## CaF6Mn [P312, #149]
PBEsol results
calculated band-gap energy: 2.38 eV

## Mg2GdAu [I4/mmm]
PBEsol results
calculated band-gap energy: 0.00 eV

## Cd3SnS2Se2 [Pmm2], on the lattice of Pb3SnS2Se2
MS2 results
calculated band-gap energy: 0.00 eV

## CaPb4Te5 [I4/m, #87]
HSEsol results
calculated band-gap energy: 1.53 eV

## 2H-YCuO2 [P63/mmc]
evGW0@r2SCAN results
calculated band-gap energy: 4.08 eV
lab value: YCuO2 (phase not stated): optical gap = 3.5 eV

## BiCu3In2 [Amm2, #38], at 2.5 gigapascals
PBEsol+D3(BJ) results
calculated band-gap energy: 0.00 eV

## BMnO3 [R-3c, #167]
r2SCAN+SOC results
calculated band-gap energy: 0.00 eV

## ordered Cd0.8Zn0.2S [R3m, #160], +2.4% (0001) biaxial strain
HSE06 results
calculated band-gap energy: 2.13 eV

## Si2SSe3 [C2/m], C2/m order with 50% unlike pairs
HSEsol results
calculated band-gap energy: 3.13 eV

## CTi2 [P-3m1, #164]
MS0 results
calculated band-gap energy: 0.00 eV

## MgZn3SeTe3 [Amm2]
HSE06 results
calculated band-gap energy: 1.63 eV

## ScBr2I [C2/m], -1.2% biaxial strain in the (001) plane
rev-vdW-DF2 results
calculated band-gap energy: 2.24 eV

## Hg2S3Zn [P-3m1, #164]
HISS results
calculated band-gap energy: 0.00 eV

## AuPd2Sn [P4/mmm, #123]
HSEsol results
remark: doubtful: it relaxed to a cell whose proportions differ from the given one's by over 8%
calculated band-gap energy: 0.00 eV

## Ca3OSi [Pnma, #62]
HSE06 results
calculated band-gap energy: 0.66 eV
lab value: band gap = 0.87 eV (powder, diffuse reflectance)

## S6SeTeZn8 [Pm, #6]
N12-SX results
calculated band-gap energy: 1.87 eV

## Mg4PdHg2 [R-3m], on the lattice of Mg4PdZn2
PBEsol results
calculated band-gap energy: 0.00 eV

## VMo3S7Se [Cm], -3% uniaxial strain along [001], other dimensions held
HSE06+D3(BJ) results
calculated band-gap energy: 0.00 eV

## Sr2Cu2O5 [Pbam], -2% uniaxial strain along [001]
r2SCAN+D3(BJ) results
calculated band-gap energy: 0.00 eV

## InSb2Zn2 [P-3m1, #164]
r2SCAN+SOC results
calculated band-gap energy: 0.00 eV

## elemental sulfur [Pnnm, #58], -3% (001) biaxial strain
LDA results
calculated band-gap energy: 1.76 eV
lab value: unstrained S (orthorhombic, Fddd): band gap = 2.6 eV

## AuNi3Zn [C2/c, #15]
HSE06 results
calculated band-gap energy: 0.00 eV

## AgBGe4N4 [P-43m, #215]
DD-RSH-CAM results
calculated band-gap energy: 2.29 eV

## BaCa2NP [P4/mmm, #123], at 3 gigapascals
TPSS results
calculated band-gap energy: 0.00 eV

## CdPb2S4Sn [P4mm, #99], +0.5% (001) biaxial strain
r2SCAN results
calculated band-gap energy: 0.00 eV

## HgLaSSb [R-3m, #166], -2.4% (0001) biaxial strain
HSE06 results
calculated band-gap energy: 0.24 eV

## Br2Cl4Cs2LaNa [I4/mmm, #139]
LDA results
calculated band-gap energy: 4.62 eV

## Al3Hg2 [P-3m1, #164]
optB86b-vdW results
calculated band-gap energy: 0.00 eV

## Ga5N4Sb [R3m, #160], +0.5% (0001) biaxial strain
MS-B86bl results
calculated band-gap energy: 0.00 eV

## Ag3AsO3 [R3c, #161]
LDA results
calculated band-gap energy: 1.89 eV

## C12H8O2S [C2/c, #15], at 1 gigapascals
HSE06+D3 results
calculated band-gap energy: 3.70 eV

## Fe8MnPt3 [Pmmm, #47]
HSE06 results
remark: not the ground state; doubtful: it relaxed to a cell whose proportions differ from the given one's by over 8%
calculated band-gap energy: 0.00 eV